DFT results

Within PET-OMat-S (machine-learned potential), CuHfTiP3 (Pmm2) is found to have a volume of 15.6 Å³ per atom.

Within DFT (PBEsol), Cu4OS (P-43m) (+2% axial strain along [111] at fixed cross-section) is found to have a mean distance to the nearest neighbour of 1.892 Å, a shortest distance from S to its first shell of neighbours of 2.111 Å and a longest distance from S to its first shell of neighbours of 2.112 Å.

Sc2Al2Sn (P4/mbm) was studied in PET-OMat-S (machine-learned potential), where its lowest optical phonon at the zone centre (negative if imaginary) equals 57.59 cm⁻¹.

Within PET-OMat-S (machine-learned potential), ilmenite NaSbO3 (R-3) ((0001) biaxial strain, ε = +0.5%) is found to have a volume of 13.7 Å³ per atom. In the lab, unstrained NaSbO3 (R-3) shows a volume of 12.92 Å³/atom (diffraction).

Re4Te7S (Cm) was studied in rev-vdW-DF2 (remark: doubtful), where its energy of formation equals 0.03 eV per atom.

Within DFT (PBE), wurtzite MgO (P6_3mc) is found to have a hole mass (harmonic mean over directions) of 1.009 m_e.

Within DFT (PBE), WMoN2 (P-3m1) (-1% biaxial strain in the (0001) plane) (remark: doubtful: the k-mesh, or the interpolation on it, may be too coarse) is found to have a density of states within about 0.2 eV of the Fermi level of 0.456 states/eV per atom.

wurtzite GaSb was studied in MACE-MPA-0+D3(BJ) (machine-learned potential), where its volume equals 28.6 Å³ per atom.

Within DFT-LDA, GaAlAs2 (Cm) is found to have a hole mass (harmonic mean over directions) of 0.181 m_e.

TaAs2 (C2/m) ((010) biaxial strain, ε = +0.8%) was studied in PW91, where its volume equals 18.6 Å³ per atom.

Within HSE06 hybrid DFT, HfZrO4 (Pc) ((001) biaxial strain, ε = -1.5%) is found to have a theoretical smallest direct gap of 5.881 eV.

Within DFT (PBE), a sheet of Hf2ZrS6 (biaxially strained in plane by +1.5%) is found to have an electron affinity of 5.11 eV.

Within PET-OMat-S (machine-learned potential), CrTi6C4Ge (P-6m2) is found to have an energy of formation of -0.69 eV per atom.

Within PBE+D3(BJ), V2WMoS8 (Pmm2) (+3% biaxial strain in the (010) plane, other dimensions held) is found to have an energy relative to the unstrained cell of 21.89 meV/atom and a mean in-plane stress, positive in tension of 6.788 GPa.

Pb2Cd3S4Se (Imm2) ((001) biaxial strain, ε = +1.5%) was studied in r2SCAN meta-GGA, where its theoretical smallest direct gap equals 1.463 eV.

MnFePd6 (P4/mmm) (with the lattice vectors of MnFeNi6) was studied in DFT (PBE), where its mean distance to the nearest neighbour equals 2.510 Å and its mean distance from the Pd site to its 12 nearest neighbours equals 2.516 Å.